Computed values

DFT (PBEsol) predicts that AlGa2PAs2 (I-4m2) has a hole mass (harmonic mean over directions) of 0.172 m_e, a shear modulus (Hill average) of 44.58 GPa, a Young's modulus (Hill average) of 111.6 GPa, an elastic constant C11 of 143.1 GPa and an elastic constant C12 of 27.58 GPa. DFT (PBEsol) predicts that SrInAlTe4 (P4/nbm) has a hole mass (harmonic mean over directions) of 0.545 m_e, a shear modulus (Hill average) of 14.79 GPa, a Young's modulus (Hill average) of 37.12 GPa, an elastic constant C11 of 39.61 GPa, an elastic constant C12 of 17.23 GPa and an elastic constant C13 of 13.51 GPa. DFT-LDA predicts that Bi₂Mg₂S₄IBr (Cm, No. 8) has a hole mass (harmonic mean over directions) of 0.738 m_e and an energy of mixing from MgBiS2Br and MgBiS2I in the C2/m structure of -2.125 meV/atom. DFT (PBEsol) predicts that BeCsBr₃ (Cmc2₁, No. 36) has a hole mass (harmonic mean over directions) of 1.559 m_e and a highest zone-centre vibration of the computed cell of 545.5 cm⁻¹. r2SCAN+D3(BJ) gives AsFCl₂ (Cm, No. 8) (remark: doubtful: it relaxed to a cell whose proportions differ from the given one's by over 8%) a hole mass (harmonic mean over directions) of 1.561 m_e, a shear modulus (Hill average) of 3.99 GPa, a Young's modulus (Hill average) of 10.38 GPa and a Poisson's ratio (Hill average) of 0.300. As measured, CoTiSb (F-43m) has a hole mass of 1.9 m_e (half-Heusler C1b, single crystal, heavy holes, ARPES). WC predicts that half-Heusler CoTiSb has a hole mass (harmonic mean over directions) of 0.745 m_e. WC predicts that Zn₂CaAs₂ (P3̄m1, No. 164) has a hole mass (harmonic mean over directions) of 0.142 m_e. DFT (PBEsol) predicts that Sr2SbSnAs (P21/m) (remark: doubtful: the gap is so narrow that the bands may be inverted) has a hole mass (harmonic mean over directions) of 2.028 m_e. r2SCAN meta-GGA gives NbAlBa₂O₆ (Fm3̄m, No. 225) (remark: doubtful) a hole mass (harmonic mean over directions) of 1.231 m_e. DFT-LDA gives SnCa₂S₃ (P3̄m1, No. 164) a hole mass (harmonic mean over directions) of 0.382 m_e. DFT-LDA predicts that Ga₃In₃Lu₂N₈ (P3m1, No. 156) has a hole mass (harmonic mean over directions) of 0.364 m_e. r2SCAN+D3(BJ) gives CuSbS₄ (C2/c, No. 15) a hole mass (harmonic mean over directions) of 2.415 m_e and a highest zone-centre vibration of the computed cell of 422.6 cm⁻¹. DFT (PBEsol) gives antifluorite Li₂O a hole mass (harmonic mean over directions) of 1.336 m_e. r2SCAN meta-GGA predicts that CaMg2S3 (P-3m1) has a hole mass (harmonic mean over directions) of 0.554 m_e. DFT (PBEsol) gives Ca₂Sr₂BaTe₅ (C2/m, No. 12) a hole mass (harmonic mean over directions) of 0.329 m_e, a highest zone-centre vibration of the computed cell of 175.5 cm⁻¹ and an energy of mixing from BaCa4Te5 and BaSr4Te5 in the C2/m structure of 6.688 meV/atom. DFT (PBEsol) gives Pb₄Mg₂TeSSe₄ (C2/m, No. 12) a hole mass (harmonic mean over directions) of 0.198 m_e. r2SCAN meta-GGA gives TiSi₂C₃ (P6₃mc, No. 186) a hole mass (harmonic mean over directions) of 0.702 m_e. DFT (PBEsol) predicts that GaLuO₃ (R32, No. 155) has a hole mass (harmonic mean over directions) of 2.012 m_e, a shear modulus (Hill average) of 72.00 GPa, a Young's modulus (Hill average) of 191.0 GPa, an elastic constant C11 of 309.4 GPa and an elastic constant C12 of 152.1 GPa. DFT (PBEsol) gives ordered Lu₂Se₁.₅S₁.₅ (Pmc2₁, No. 26) a hole mass (harmonic mean over directions) of 0.895 m_e, a shear modulus (Hill average) of 37.82 GPa, a Young's modulus (Hill average) of 97.19 GPa, a Poisson's ratio (Hill average) of 0.285 and a longitudinal speed of sound in a polycrystal of 3.940 km/s. r2SCAN meta-GGA predicts that VAlO₄ (C2/m, No. 12) (remark: doubtful) has a hole mass (harmonic mean over directions) of 3.303 m_e. vdW-DF-C09 gives PbKCsF₆ (P3m1, No. 156) (remark: doubtful) a hole mass (harmonic mean over directions) of 4.359 m_e. r2SCAN meta-GGA gives InTl₂Sc₃Se₆ (C2/m, No. 12) a hole mass (harmonic mean over directions) of 0.240 m_e. SCAN predicts that RhAgS₂ (R3m, No. 160) (remark: doubtful) has a hole mass (harmonic mean over directions) of 1.919 m_e. DFT (PBEsol) gives GaIn₃TeSe₂S (Pm, No. 6) (remark: doubtful: it relaxed to a cell whose proportions differ from the given one's by over 8%) a hole mass (harmonic mean over directions) of 0.586 m_e, a shear modulus (Hill average) of 20.83 GPa, a Young's modulus (Hill average) of 51.95 GPa, a highest zone-centre vibration of the computed cell of 311.0 cm⁻¹, an energy of mixing from In3GaTeS3 and In3GaTeSe3 in the Pm structure of -1.338 meV/atom and a Poisson's ratio (Hill average) of 0.247.